First-principles data

[r2SCAN meta-GGA] Zr₂IrAl₃ (space group R3̄m), (202̄5) surface: surface energy = 2.15 J/m^2
[r2SCAN meta-GGA] Ir₂CuGa₃ (space group C2), (100) surface: surface energy = 1.41 J/m^2
[r²SCAN+rVV10] BaLuYSn₂Se (space group I4̄m2): theoretical density = 6.82 g/cm^3, E_hull (compound itself excluded from the hull) = 80 meV atom⁻¹, cohesive energy per atom = 4.73 eV per atom, D(E_F) = 0.53 per eV per atom
[r²SCAN+U] TiVO₄(OH) (space group P2₁/c): mean atomic volume = 11.8 Å^3/atom
[r2SCAN meta-GGA] Ag₃BeGaSnO₆ (space group P6̄c2), nonmagnetic calculation: theoretical density = 7.16 g/cm^3, cohesive energy per atom = 4.30 eV per atom
[r²SCAN+D4] LiH₂PO₄ (space group C2): mean atomic volume = 9.5 Å^3/atom; vs observed: LiH2PO4 (Pna21): volume 10.29 Å³/atom (diffraction)
[r2SCAN meta-GGA] ScHfN₂ (space group P6₃/mmc) (remark: the magnetic order is undecided): largest atomic magnetic moment = 0.06 μ_B, μ_0M = 0.05 T, absolute spin polarisation at the Fermi level = 21 %
[r²SCAN+U] orthorhombic YCrO₃: modulus of elasticity in shear = 106 GPa, modulus of elasticity = 272 GPa
[DFT-LDA] Ni₅SiBi (space group Cmcm): magnetic moment per atom = 0.00 μ_B/atom
[r2SCAN meta-GGA] Cd₂TeO₅ (space group C2/c): bulk modulus = 126 GPa
[evGW0] LaNbO4 (space group I41/a): computed E_gap = 6.78 eV; vs observed: LaNbO4 (monoclinic fergusonite, C2/c): band gap 4.35 eV (powder, UV-vis diffuse reflectance)
[r2SCAN meta-GGA] Sr₂MgSe₂F₂ (space group I4/mmm), (112) surface (remark: perhaps lowered by a distortion): surface energy = 0.41 J/m^2
[r2SCAN meta-GGA] Hf₃N₄ (space group Pnma): theoretical density = 11.50 g/cm^3, E_hull (compound itself excluded from the hull) = 28 meV atom⁻¹, cohesive energy per atom = 7.35 eV per atom; vs observed: Hf3N4 (cubic (c-Hf3N4), I-43d): density 13.06 g/cm³
[r2SCAN meta-GGA] BaMgO₂ (space group P3₁21), (011̄2) surface: surface energy = 1.08 J/m^2
[PBE0] Ca(BF₄)₂ (space group I4̄m2): computed E_gap = 11.65 eV
[r²SCAN+rVV10] Cd2Sn2Sb3As (space group C2), (001) surface: surface energy = 0.62 J/m^2
[DD-r²SCANH with spin-orbit coupling] PbZrO₃ (space group R3̄): DD-r2SCANH minimum direct gap minus fundamental gap = 0.45 eV
[r2SCAN meta-GGA] Na₂BiSbO₆ (space group P2₁/c), (100) surface: IP = 6.98 eV
[r2SCAN meta-GGA] CaBe₃O₄ (space group P6̄2c): magnetic moment per atom = 0.00 μ_B/atom
[r²SCAN+rVV10] Ga₇Te₁₀ (space group R32): bulk modulus = 25 GPa
[HSE06 hybrid DFT] Ba₃Co(CN)₃ (space group P6₃/m): computed E_gap = 1.18 eV
[r²SCAN+U] Zn2Mn6Sb16O33 (space group P1), neutral O vacancy, O-rich: defect formation energy = 0.51 eV
[r2SCAN meta-GGA] CaMgAl₂Si₂N₆ (space group P1), (100) surface (remark: may be polar): surface energy = 2.22 J/m^2
[r2SCAN meta-GGA] ErLuNi (space group Pnma), (010) surface, nonmagnetic calculation: surface energy = 1.22 J/m^2
[r2SCAN meta-GGA] Hf₅Ru₃ (space group P4/mmm): bulk modulus = 171 GPa
[r2SCAN meta-GGA] V₅W₁₅Mo₂SnBi (space group I4mm): magnetic moment per atom = 0.00 μ_B/atom
[r²SCAN+rVV10] In₃Te₄Se (space group R3̄m): mean atomic volume = 29.3 Å^3/atom
[the study of a defect (r²SCAN+rVV10, against HSE06's band edges)] SiTe₂ (space group I2₁3), H interstitial: defect formation energy at mid-gap under the most favorable growth conditions = 1.64 eV
[r²SCAN+DMFT at 600 K, paramagnetic] Gd2VO2Se2 (space group R-3m), double counting: following, kelvin: 600: paramagnetic DMFT band gap = 2.4 eV, largest long-lived local moment of the paramagnet along a single axis from dynamical mean-field theory = 3.00 μ_B, largest instantaneous local magnetic moment along one axis from DMFT = 3.08 μ_B
[DFT (PBEsol)] Hf3Zr2TiC4N2 (space group P21/m): magnetic moment per atom = 0.00 μ_B/atom
[r²SCAN+rVV10] Ba₃In₂Te₄ (space group P3̄m1), (0001) surface: surface energy = 0.34 J/m^2
[PBEsol against the same mixture relaxed again] Y₆Ni₂₃ (space group Fm3̄m), compare: mixture: PBEsol energy relative to the mixture of competing phases = 46 meV atom⁻¹